Simulation summary

CdSn3O4 in P4mm by revTPSS -> average DOS within approximately ±0.2 eV of the Fermi level 0.071 states/eV per atom
T2-V5B2Si, +1% biaxial strain parallel to (001) by AM05 -> average DOS within approximately ±0.4 eV of the Fermi level 0.479 states/eV per atom, ΔE vs. the undeformed cell 3.781 meV atom⁻¹, direction-averaged in-plane stress σ_ip (positive for tension) 5.308 GPa
WNbS2Se2 in Cm by DFT (LDA) -> computed band gap 0.00 eV
rhombohedral perovskite CsGeBr3 by GW (G0W0 from PBE) -> computed minimum direct band gap 2.667 eV
Li2O in Fm-3m, +1.6% biaxial (111) strain at constant perpendicular cell length by GW (G0W0 from PBE) -> computed band gap 7.16 eV; vs observed: unstrained Li2O (Fm-3m): optical gap = 6.6 eV (optical absorption)
vacancy-ordered double perovskite PtK2Br6, +2.4% shear deformation between [110] and [001] by DFT-r2SCAN -> conduction-band effective mass 0.47 m_0
ordered Hf0.25Ti0.75Si in Pmma by DFT-r2SCAN (remark: doubtful: it includes the strain energy of another functional's geometry) -> formation enthalpy -0.48 eV per atom
ordered GeSe0.5Te0.5, free-standing 2D crystal by r²SCAN+rVV10 -> unit cell dimension a 4.033 angstrom, b-axis length 4.351 angstrom, mean nearest-neighbour distance 2.614 angstrom, z_max − z_min of the atomic positions 8.755 angstrom, min. Se–1NN distance 2.532 angstrom, longest center-to-vertex distance in the Se coordination polyhedron 2.629 angstrom
Zr2SnSiO8 in P-42m, P = 7.5 GPa by LAK -> computed minimum direct band gap 3.799 eV
BiI3 in P-31m by DFT-r2SCAN -> computed minimum direct band gap 2.515 eV; vs observed: BiI3 (R-3): smallest direct gap = 1.96 eV (single crystal, spectroscopic ellipsometry)
β-tridymite SiO2 in P63/mmc, at 6 GPa by Vashishta (force field) -> atomic volume 15.2 Å^3/atom; vs observed: SiO2 (P63/mmc) at ambient pressure: volume = 15.23 Å³/atom (diffraction)
PbZrBa2O6 in P4/mmm by MACE-MPA-0 (machine-learned potential) -> Hill-averaged shear modulus G_H 67.10 GPa, VRH Young's modulus 170.7 GPa, c11 213.8 GPa, c12 89.29 GPa, c13 70.44 GPa, c33 232.7 GPa